- orthorhombic V2CrRh5 (Pbam, #55): r2SCAN net magnetization 0.00 μB/atom
- orthorhombic Ba6Ge2Bi (Immm, #71): r2SCAN total spin moment (SOC included) 0.78 μB per formula unit
- orthorhombic Au2SnBi (Pmmn, #59): r2SCAN+rVV10 n(Au 5d) per atom summed over filled states 9.6, occupied Au 5d band center relative to the Fermi level -5.06 eV, n(Sn 5s) per atom summed over filled states 1.7, occupied Sn 5s band center relative to the Fermi level -7.22 eV, n(Sn 5p) per atom summed over filled states 2.6, occupied Sn 5p band center relative to the Fermi level -3.55 eV
- tetragonal HfZrNbAu (P4mm, #99): r2SCAN CIE L* 79, a* coordinate in CIELAB color space 1, CIE b* 5, C*_ab 5
- orthorhombic YZnInS3 (Cmcm, #63): r2SCAN + SOC valence-band spin-splitting energy 0.00 meV, valence-band spin-splitting constant 0.00 eV Å, spin-splitting energy ΔE (CB) 0.00 meV, spin-splitting parameter α of the conduction band 0.00 eV Å
- Sc3Zr3RuTe2 (P-62m): r2SCAN calculated band gap in the presence of spin-orbit coupling 0.00 eV
- layered lithium iron(III) oxide: r2SCAN+U shifted to the HSE06 gap refractive index at 589 nm (E ⊥ c) 2.22, refractive index for 589 nm light polarised parallel to the c-axis 2.02; vs expt.: LiFeO2 (phase not stated): refractive index = 2.14 (at 589 nm)
- monoclinic Ni(H2PO4)2·2H2O (P2_1/c, #14): r2SCAN+U+rVV10 electron DOS mass m_de 19 m₀, electron effective density of states (Nc) at 300 K 2.1e+21 per cm³, gap to the next-higher conduction band in the same spin channel 0.08 eV, valence-band hole effective mass 4.2 m₀, in-plane hole mass 3.1 m₀, hole DOS mass m_dh 5.7 m₀
- CaAgZnAl (F-43m): r2SCAN wavelength of the reflectance dip 390 nm, reflectivity at the bottom of the spectral dip 57 %
- monoclinic PdVTe4 (Cm, #8): r2SCAN+rVV10 V spin moment magnitude (with SOC) 1.47 μ_B
- cubic Rh3Sn7 (Im-3m, #229): r2SCAN (remark: metallic, and in good metals electrons carry most of the heat) Pugh's ductility index (B/G) 2.24, P-wave velocity V_P 4.41 km/s, shear-wave speed c_s 2.34 km/s, mean sound speed 2.61 km/s, Debye temperature T_D 282 K, minimum lattice thermal conductivity 0.67 W/m-K
- ScHfAl (P63/mmc): r2SCAN mean atoms-in-molecules (AIM) charge on Sc 1.29 e, mean atoms-in-molecules (AIM) charge on Hf 0.33 e, mean atoms-in-molecules (AIM) charge on Al -1.62 e
- TlCoCl3 (Pbca): r2SCAN+U thallium electric field gradient (V_zz) 4.20 ×10²¹ V/m², asymmetry parameter of the electric field gradient at Tl 0.47, cobalt electric field gradient (V_zz) 8.41 ×10²¹ V/m², asymmetry parameter of the electric field gradient at Co 0.40, magnitude of e²qQ/h at the Co site 85.4 MHz, highest NQR transition frequency for Co 18.0 MHz
- tetragonal tin (Sn) (I4/m, #87): r2SCAN N(E_F) including spin-orbit coupling 0.47 per eV per atom
- orthorhombic MnCr2IrO8 (Cmmm, #65): r2SCAN+U magnetisation μ_0M 0.59 T, spin polarization at the Fermi level 88 %
- CrV2Te4 (C2/m): r2SCAN ρλ along the worst axis 70.8 ×10⁻¹⁶ Ω m², spin polarisation of the current 99 %
- orthorhombic Pd6Ag2Au (Fmmm, #69): r2SCAN ρλ along the worst axis 12.0 ×10⁻¹⁶ Ω m²
- rhombohedral Mn3Cr3Se8 (R-3m, #166): r2SCAN first-neighbor distance r(Mn–Se) 2.50 Å, first-neighbor distance r(Cr–Se) 2.56 Å
- cubic Li4MnBr6F (F-43m, #216): r2SCAN+U+rVV10 CIE L* 29, a* coordinate in CIELAB color space 2, CIE b* -10, C*_ab 10
- tetragonal CsN3 (I4/mcm): r2SCAN slope of E_g versus pressure -61.7 meV/GPa, calculated volume deformation potential of the band gap a_V 1.11 eV, calculated derivative of the smallest direct gap with respect to ln V 1.11 eV, bulk modulus under hydrostatic loading 18.0 GPa; vs expt.: bulk modulus = 18 GPa (powder, 295 K, synchrotron XRD in a diamond anvil cell)
- rhombohedral BaMgBiI (R-3m, #166): r2SCAN+rVV10 shifted to the HSE06 gap refractive index at 589 nm (E ⊥ c) 3.47, refractive index for 589 nm light polarised parallel to the c-axis 3.05
- hexagonal Ni3InGe2 (P6/mmm, #191): r2SCAN n(Ge 4s) per atom summed over filled states 1.5, occupied Ge 4s band center relative to the Fermi level -9.39 eV, n(Ge 4p) per atom summed over filled states 2.9, occupied Ge 4p band center relative to the Fermi level -4.27 eV
- rhombohedral CaGa2Bi2 (R-3m, #166): r2SCAN+rVV10 N(E_F) including spin-orbit coupling 0.07 per eV per atom
- trigonal CsIn3Cl8 (P-3m1, #164): r2SCAN+rVV10 effective mass of electrons in the (001) plane 0.42 m₀, conduction-band effective mass along c 1.0 m₀